Computed values

Compound & Space group & Case & Functional & Remark & Result & measured \\
\hline
ZrTiBi & I4/mmm & (110) surface, ending in half a plane of Ti over ZrBi & r²SCAN & - & directionally averaged tensile surface stress 2.2 N/m & - \\
Ga2Ni2ScLa & No. 164 & (10-11) surface plane, outermost layer half a layer of Sc, subsurface Ni & r²SCAN & - & vacuum work function 3.18 eV & - \\
α-FeP4 & - & - & r²SCAN & - & mean atomic volume 14.4 Å³ per atom & FeP4 (C2221): volume = 14.13 Å³/atom (diffraction) \\
ZnSO4 & Cmcm & (110) surface, ending in half a plane of Zn over O, from the bulk band edges & HSE & - & electron affinity (EA) 2.62 eV & - \\
AgKO & No. 139 & electron self-trapping & r²SCAN & no self-trapped carrier was found & polaron self-trapping energy 0.00 eV & - \\
AuLaSb2 & No. 129 & (101) surface plane, outermost layer Sb, subsurface AuSb & r2SCAN+rVV10 & - & directionally averaged tensile surface stress 0.6 N/m & - \\
TiZn2O4 & No. 74 & (110) surface plane, outermost layer half a layer of Zn, subsurface ZnTiO4, from the bulk band edges & r²SCAN & - & IP 5.96 eV & - \\
SnS2 & No. 166 & Nb replacing Sn (NbSn), 6c site at fractional coordinates (0, 0, 0.44), growth optimized for forming this defect & r2SCAN+rVV10 with HSE06 band edges & - & defect formation energy at mid-gap 0.92 eV & - \\
La3SiN4F & Pnma & (011) surface, ending in F over La & r²SCAN & - & E_CBM − E_SS (lowest unoccupied surface state) 0.39 eV; directionally averaged tensile surface stress 0.5 N/m & - \\
Ba3SrSb2O9 & P-1 & Si on Sb's site, site 2i at 0.36 0.69 0.16 & r2SCAN with HSE06 band edges & - & acceptor level (-/0) above E_v 1.98 eV; acceptor level (-/0) below E_c 3.14 eV & - \\
Ti2(PO4)3 & R-3c & (10-11) surface, ending in O (out of TiO) over half a plane of O, P, O, O, Ti (out of TiO) and O & r²SCAN & - & surface formation energy 0.86 J m⁻² & - \\
orthorhombic SiSe2 & - & - & r2SCAN+rVV10 & - & distance between the nearest silicon and selenium atoms 2.28 Å & - \\
YPt2In & P63/mmc & (0001) surface, ending in half a plane of In over Pt & r²SCAN & - & surface formation energy 1.44 J m⁻² & - \\
Cr0.778V0.222Si2 & No. 180 & disordered solid solution & r²SCAN & - & heat of formation -0.29 eV/atom & - \\
CsNiCl3-type CdCsBr3 & - & Se replacing Br (SeBr) & HSE & - & transition level (+/3+) above E_v 0.48 eV; transition level (+/3+) below E_c 3.64 eV; donor level (0/+) above E_v 1.61 eV; donor level (0/+) below E_c 2.51 eV; acceptor level (-/0) above E_v 1.72 eV; acceptor level (-/0) below E_c 2.40 eV & - \\
Sc4Ba3O9 & No. 166 & (02-27) surface plane, outermost layer Ba (out of Sc4Ba3O9), subsurface Ba2Sc4O9 (out of Sc4Ba3O9) and Sc4Ba3O9 & r²SCAN & - & surface formation energy 1.06 J m⁻² & - \\
AgPt2PdMg4 & No. 166 & (01-12) surface plane, outermost layer PdAg, subsurface 2 Mg & r²SCAN & - & vacuum work function 4.11 eV & - \\
Cd4MgSe5 & No. 82 & Se self-interstitial (Se_{i}) & r2SCAN+rVV10 with HSE06 band edges & - & zero-phonon line energy E_ZPL for capture of an electron by the defect with charge +1 1.59 eV; d_FC (electron capture, initial charge state +1) 0.28 eV; average phonon energy for electron capture in charge state +1 25 meV; S (Huang–Rhys, lower bound) for e⁻ capture at q = +1 11.3; classical barrier for nonradiative electron capture in the +1 charge state 1.50 eV; emission peak energy for radiative electron capture in charge state +1 1.31 eV & - \\
AlInSb2 & No. 122 & neutral Al vacancy (VAl), under aluminum-rich conditions & r2SCAN+rVV10 & - & formation energy before geometry optimization 3.31 eV & - \\
InZn4Sr2Ge3 & No. 115 & (112) surface plane, outermost layer Ge, subsurface Zn & r²SCAN & - & directionally averaged tensile surface stress 1.0 N/m & - \\
Mg5B3O9F & No. 62 & - & r2SCAN with HSE06 band edges & only lower bounds & p-type Fermi-level pinning energy relative to the valence band maximum 0.86 eV; n-type doping limit below the CBM 2.05 eV & - \\
La2S3 & Pnma & interstitial S & HSE & - & transition level (0/2+) above E_v 0.67 eV; transition level (0/2+) below E_c 1.06 eV; transition level (2-/0) above E_v 1.69 eV; transition level (2-/0) below E_c 0.04 eV & - \\
Sr3GeO5 & P4/ncc & O vacancy, site 4c at 0.25 0.25 0.21 & r2SCAN with HSE06 band edges & further charges may be stable & number of unpaired electrons per defect of charge +2 0.00; number of unpaired electrons per defect of charge +1 1; number of unpaired electrons per defect of charge 0 0.00 & - \\
Ba3Se4I2 & No. 15 & (11-1) surface plane, outermost layer I, subsurface Se, from the bulk band edges & r2SCAN+rVV10 & - & electron affinity (EA) 2.86 eV & - \\